Simulation summary

Formula & Space group & System & expt. & Functional & Remark & Result \\
\hline
tetragonal NOIF$_{4}$ & I4cm, no. 108 & under 1 GPa pressure & - & HSE06+D3 & - & computed E$_{g}$ (direct) 2.070 eV \\
C8H4N2 & P21/c & at 1.5 GPa & - & r²SCAN+D3(BJ) & - & computed E$_{g}$ (direct) 3.186 eV \\
C14H16N2Se6 & P-1 & at 4 GPa & - & DD-r²SCANH & - & computed E$_{g}$ (direct) 1.755 eV \\
MgLa2Te4 & R-3m & - & - & PBEsol & - & computed E$_{g}$ (direct) 1.702 eV \\
rhombohedral CsRb$_{2}$Ag$_{3}$As$_{2}$ & R$\bar{3}$m, no. 166 & (0001) biaxial strain, ε = -3% & - & HSE06 & - & computed E$_{g}$ (direct) 1.872 eV; energy relative to the unstrained structure 6.312 meV atom⁻¹; average of the two in-plane principal stresses (tension taken as positive) -1.104 GPa \\
hexagonal Ag$_{2}$PbSnO$_{4}$ & P$\bar{6}$m2, no. 187 & - & - & HSE06@PBE & - & computed E$_{g}$ (direct) 1.657 eV \\
monoclinic ordered In$_{0.8}$Al$_{0.2}$As & Cm, no. 8 & (100) biaxial strain, ε = +0.75% & - & HSE06 & - & computed E$_{g}$ (direct) 0.747 eV; energy relative to the unstrained structure 1.112 meV atom⁻¹; average of the two in-plane principal stresses (tension taken as positive) 0.884 GPa \\
orthorhombic AgAlTe$_{2}$ & Pna2$_{1}$, no. 33 & - & AgAlTe2 (I-42d): band gap 2.3 eV & DD-RSH-CAM & - & computed E$_{g}$ (direct) 2.431 eV \\
trigonal Mo$_{2}$W$_{2}$S$_{7}$Te & P3m1, no. 156 & +1.6% strain applied along the [11$\bar{2}$0] axis & - & TM & - & computed E$_{g}$ (direct) 1.064 eV \\
Cs2InBiI6 & Fm-3m, #225 & - & - & vdW-DF-cx & - & computed E$_{g}$ (direct) 0.613 eV \\
tetragonal YbFCl & P4/nmm, no. 129 & under 3 GPa pressure & - & TASK & 4f levels left out & computed E$_{g}$ (direct) 7.684 eV \\
HfSn2SSe5 & P3m1 & +1.5% uniaxial strain along [1-100], other dimensions held & - & vdW-DF & - & computed E$_{g}$ (direct) 1.143 eV \\
tetragonal MgTe & P4$_{2}$/mnm, no. 136 & +1% strain applied along the [100] axis & unstrained MgTe (F-43m): band gap 3.6 eV & RS-DDH & - & computed E$_{g}$ (direct) 3.587 eV; median energy of optical excitations 6.165 eV \\
trigonal SrTiV$_{2}$O$_{8}$ & P$\bar{3}$m1, no. 164 & initial space group P$\bar{3}$m1 & - & HSE06 & - & computed E$_{g}$ (direct) 3.810 eV \\
monoclinic K$_{2}$Li$_{4}$LuScSb$_{4}$ & C2/m, no. 12 & - & - & HSE06 & - & computed E$_{g}$ (direct) 1.008 eV \\
tetragonal CuAuInAlTe$_{4}$ & I$\bar{4}$, no. 82 & (110) biaxial strain, ε = +0.8% & - & HSE06 & - & computed E$_{g}$ (direct) 0.724 eV; energy relative to the unstrained structure 1.102 meV atom⁻¹; average of the two in-plane principal stresses (tension taken as positive) 0.728 GPa \\
monoclinic Al$_{4}$SiO$_{8}$ & C2/m, no. 12 & (001) biaxial strain, ε = -3.6% & unstrained Al4SiO8 (mullite, Pbam): band gap 7.7 eV (single crystal, 2:1-mullite) & mBJ & - & computed E$_{g}$ (direct) 7.271 eV \\
trigonal TiSnPtS$_{6}$ & P$\bar{3}$1c, no. 163 & using the HfSnPtS$_{6}$ cell parameters & - & sX-LDA & - & computed E$_{g}$ (direct) 1.431 eV \\
CaPdCl4 & I4/mcm & - & - & HSE06 & - & computed E$_{g}$ (direct) 2.512 eV \\
rhombohedral CdPbCl$_{6}$ & R$\bar{3}$, no. 148 & - & - & HSE06 & - & computed E$_{g}$ (direct) 2.226 eV; Hill shear modulus 11.77 GPa; modulus of elasticity (Hill average) 29.60 GPa; elastic tensor component C$_{11}$ 30.95 GPa; elastic tensor component C$_{12}$ 8.49 GPa; elastic tensor component C$_{13}$ 16.56 GPa \\
RbKNaSb & P-6m2 & - & - & HSE06 & - & computed E$_{g}$ (direct) 0.864 eV \\
orthorhombic In$_{7}$GaP$_{2}$As$_{6}$ & Pmm2, no. 25 & - & - & HSE06 & - & computed E$_{g}$ (direct) 0.687 eV \\
monoclinic C$_{6}$HF$_{2}$N$_{3}$O$_{6}$ & C2, no. 5 & under 1.5 GPa pressure & - & r2SCAN & - & computed E$_{g}$ (direct) 3.191 eV \\
TiSiC2 & P-4m2 & - & - & HISS & - & computed E$_{g}$ (direct) 2.252 eV \\
orthorhombic GaAlPAs & Pmm2, no. 25 & biaxially strained by +2.25% in the (100) plane, cell otherwise fixed & - & QSGW & - & computed E$_{g}$ (direct) 2.269 eV \\
AsCl5 & C2/m & at 2 GPa & - & r²SCANh & - & computed E$_{g}$ (direct) 2.291 eV \\
orthorhombic Ca$_{3}$SnF$_{2}$ & Cmcm, no. 63 & under 2 GPa pressure & - & HSE06 & - & computed E$_{g}$ (direct) 1.545 eV \\
rhombohedral SrZnGe$_{2}$O$_{6}$ & R$\bar{3}$, no. 148 & - & - & DSH & - & computed E$_{g}$ (direct) 7.076 eV \\
monoclinic SrAg$_{2}$Te$_{2}$ & C2/c, no. 15 & - & - & PBEsol & - & computed E$_{g}$ (direct) 1.113 eV \\
tetragonal YCdAsO & P4/nmm, no. 129 & - & - & DSH & - & computed E$_{g}$ (direct) 1.683 eV \\
trigonal Y$_{2}$CN$_{2}$O$_{2}$ & P$\bar{3}$m1, no. 164 & - & - & HSE06 & - & computed E$_{g}$ (direct) 5.271 eV \\
orthorhombic PbAg$_{2}$SnS$_{4}$ & I222, no. 23 & I222 polymorph 1 as the starting model & - & M05-2X & - & computed E$_{g}$ (direct) 4.016 eV \\